Computed values

At the r²SCAN level, La2Mg12Ag7 [P-6] shows a volume of 22.1 Å³ per atom.
At the r²SCAN level, AuCu$_2$SbS$_4$ [I$\bar{4}$2m] shows a volume of 20.6 Å³ per atom.
According to r²SCAN, MoTa [Cmmm] has a volume of 16.7 Å³ per atom.
At the r2SCAN+rVV10 level, K$_2$CsBr$_3$ [P$\bar{3}$m1] shows a volume of 38.6 Å³ per atom.
Measurements on C14H18Br2N2S2 (P-1) find a volume of 11.25 Å³/atom (291 K, diffraction). At the r2SCAN+rVV10 level, C$_{14}$H$_{18}$Br$_2$N$_2$S$_2$ [P$\bar{1}$] shows a volume of 10.4 Å³ per atom.
According to r2SCAN+rVV10, NpBi$_3$K$_3$S$_8$ [R$\bar{3}$m] has a volume of 28.4 Å³ per atom.
According to r²SCAN, Ta$_3$In$_2$Se$_6$ [R32] has a volume of 24.6 Å³ per atom.
At the r2SCAN+U level, TiAlCa$_2$O$_5$ [Cc] shows a volume of 12.4 Å³ per atom.
According to r2SCAN+rVV10, Sn2CuAgTe4 [Fmm2] has a volume of 30.9 Å³ per atom.
At the r²SCAN level, In$_{12}$ZrLa$_3$ [P4/mmm] shows a volume of 25.9 Å³ per atom.
At the r2SCAN+U level, Pu$_2$ScLiO$_8$ [Cmmm] shows a volume of 12.6 Å³ per atom.
At the r2SCAN+rVV10 level, TiHf$_2$Se$_6$ [C2/m] shows a volume of 24.9 Å³ per atom.